DFT results

According to revPBE, AgCuCl$_2$ (space group R3m) (at 1.5 GPa) has a calculated smallest direct gap of 0.450 eV.
At the DFT (LDA) level, Cd2SeTe (space group P4/mmm) (at 1.5 GPa) shows a density of states within about 0.2 eV of the Fermi level of 0.411 states/eV per atom, a mean Fermi velocity of 4.727 10⁵ m/s, a shear modulus (Hill average) of 31.75 GPa, a Young's modulus (Hill average) of 83.50 GPa, an elastic constant C11 of 115.6 GPa and an elastic constant C12 of 68.74 GPa.
At the CHGNet 0.3.0 (machine-learned potential) level, MnFe$_4$B$_2$P (space group I4/mcm) (-1.5% biaxial strain in the (100) plane) shows a volume of 9.5 Å³/atom.
At the DFT (PBE) level, Mg5S3Se2 (space group R3m) shows a lowest optical phonon at the zone centre (negative if imaginary) of 38.92 cm⁻¹.
At the rev-vdW-DF2 level, Pb$_4$SSe$_3$ (space group Pmm2) shows a lattice constant a of 4.244 Å, a lattice constant b of 4.432 Å, a lattice constant c of 11.96 Å, a density of 8.107 g/cm³ and a mean distance to the nearest neighbour of 2.814 Å.
According to CHGNet 0.3.0 (machine-learned potential), fluorite-type LuH$_2$ has a volume of 10.6 Å³/atom. In the lab, it shows a volume of 10.62 Å³/atom (diffraction).
According to RPBE, NaRuO2 (space group R-3m) has a largest spin moment on one atom of 0.842 μB.
According to PET-OMat-S (machine-learned potential), ZrTi$_3$O$_8$ (space group Immm) (+1% biaxial strain in the (001) plane) has a volume of 11.5 Å³/atom.
According to r²SCAN+D4, trigonal Se (-0.8% biaxial strain in the (10-10) plane) has a volume of 27.3 Å³/atom. In the lab, unstrained Se (P3121) shows a volume of 26.10 Å³/atom (diffraction).
According to DFT (PBEsol), In$_2$Ga$_4$P$_5$As (space group Cm) (-2.4% uniaxial strain along [100]) has a mean electron effective mass of 0.10 m_e.
At the vdW-DF-cx level, CuAl3 (space group R-3m) (remark: doubtful) shows a density of states within about 0.2 eV of the Fermi level of 0.412 states/eV per atom and a mean Fermi velocity of 9.259 10⁵ m/s.
According to DFT (PBE), Na$_2$InAlCl$_6$ (space group P4/mmm) (remark: doubtful: it includes the strain energy of another functional's geometry) has a formation energy of -1.31 eV/atom.
At the r²SCAN+rVV10 level, Na$_2$Hf$_3$Cl$_8$ (space group R-3m) (remark: doubtful: it includes the strain energy of another functional's geometry) shows a formation energy of -1.69 eV/atom.
According to PBE+D3(BJ), InGa$_3$Se$_3$S (space group P3m1) (+1% uniaxial strain along [0001]) (remark: without LO-TO splitting) has a highest zone-center phonon frequency of 300 cm-1.
According to PBE0, SnGeSi6 (space group P-42m) (at 3 GPa) has a calculated smallest direct gap of 1.363 eV.
According to DFT (PBEsol), ScSi$_2$TaO$_8$ (space group I-4m2) has a hole mass (harmonic mean over directions) of 2.232 m_e.